Calculated properties

Mg₂TiAu₂Ga₂ (R-3m) by r2SCAN meta-GGA -> formation energy from the elements -0.44 eV/atom
K₇NaO₄ (Imm2) by r²SCAN+rVV10 (remark: doubtful: it includes the strain energy of another functional's geometry) -> formation energy from the elements -1.16 eV/atom
PdGa₄ (Ccce) by DFT (PBEsol) -> formation energy from the elements -0.24 eV/atom
HfTiMoPd (P4mm) by HSE06 hybrid DFT (remark: doubtful: it includes the strain energy of another functional's geometry) -> formation energy from the elements -0.48 eV/atom
Sc₃PtMn₂ (P4/mmm) by MACE-MPA-0 (machine-learned potential) -> formation energy from the elements -0.40 eV/atom
Sc₃As₂Se (P6₃/mmc) by DFT (PBEsol) -> formation energy from the elements -1.55 eV/atom
Na4GaBr5 (C2/m) by OFR2 (remark: doubtful: it includes the strain energy of another functional's geometry) -> formation energy from the elements -1.53 eV/atom
Mg2PbZn2Te5 (R3m) by r2SCAN meta-GGA -> formation energy from the elements -0.67 eV/atom
molybdenum diphosphide (Pa-3) by MACE-MPA-0 (machine-learned potential) -> formation energy from the elements 0.07 eV/atom
CoPtNi₄ (C2/m) by DFT (PBEsol) -> formation energy from the elements -0.04 eV/atom
CuSbSeTe (R-3m) by PET-OMat-S+D3(BJ) (machine-learned potential) -> formation energy from the elements -0.08 eV/atom
MgCr₅Te₈ (F-43m) by WC (remark: doubtful: it includes the strain energy of another functional's geometry) -> formation energy from the elements -0.19 eV/atom
Cd₄MnPd₅ (P4/mmm) by MS-B86bl (remark: not the ground state; doubtful: it includes the strain energy of another functional's geometry) -> formation energy from the elements -0.40 eV/atom
NiPtCuAl₃ (Pmm2) by HSE06 hybrid DFT (remark: doubtful: it includes the strain energy of another functional's geometry) -> formation energy from the elements -0.34 eV/atom
C₆H₈N₃S₅Re (P-1) by HSE06+D3(BJ) -> formation energy from the elements -0.14 eV/atom
Hg₃ZnS₄ (Amm2), Ima2 configuration by DFT (PBEsol) -> formation energy from the elements -0.32 eV/atom
MoZrCN (P4mm) by optB88-vdW -> formation energy from the elements -0.91 eV/atom
Cu₂CoTiSe₄ (I-42m) by vdW-DF-cx (remark: doubtful: it includes the strain energy of another functional's geometry) -> formation energy from the elements -0.33 eV/atom
AlW7 (P4/mmm) by HSE06 hybrid DFT (remark: doubtful: it includes the strain energy of another functional's geometry) -> formation energy from the elements 0.08 eV/atom
LiZrPdTl (P-43m) by mBEEF -> formation energy from the elements -0.48 eV/atom
Ba₂SnTe₃ (P-3m1) by rVV10 (remark: doubtful: it includes the strain energy of another functional's geometry) -> formation energy from the elements -1.28 eV/atom
Co6GaAl5 (Cmmm) by HSE06 hybrid DFT -> formation energy from the elements -0.40 eV/atom
La₄PTe₃ (R-3m) by PET-OMat-S (machine-learned potential) -> formation energy from the elements -1.63 eV/atom
FeCo₂Al (P4/mmm) by rMS-RPBEl (remark: doubtful: it includes the strain energy of another functional's geometry) -> formation energy from the elements -0.41 eV/atom; vs experiment: FeCo2Al (alloy, Pm-3m): formation enthalpy -90 kJ/mol (298 K, high-temperature direct synthesis calorimetry)
LiZrRhSi (F-43m) by RPA@r²SCAN (remark: doubtful: it includes the strain energy of another functional's geometry) -> formation energy from the elements -0.78 eV/atom
ZrPt2SSe5 (P3m1) by DFT-LDA (remark: doubtful: it includes the strain energy of another functional's geometry) -> formation energy from the elements -0.72 eV/atom
Si₃GeO₈ (I-42m) by rev-vdW-DF2 -> formation energy from the elements -2.43 eV/atom
Cu2CdGeS2Te2 (Fmm2) by DFT (PBEsol) -> formation energy from the elements -0.24 eV/atom
TaTiVSnS₈ (P2/m) by SOGGA11 (remark: doubtful: it includes the strain energy of another functional's geometry) -> formation energy from the elements -0.81 eV/atom
Pb2NbO4 (I4/mmm) by HSE06 hybrid DFT (remark: doubtful: it includes the strain energy of another functional's geometry) -> formation energy from the elements -1.68 eV/atom
Ga2Al2NAs3 (P3m1) by PET-OMat-S (machine-learned potential) -> formation energy from the elements -0.29 eV/atom
ZrGe₃ (Cmcm) by PET-MAD-S 1.6 (machine-learned potential) -> formation energy from the elements -0.36 eV/atom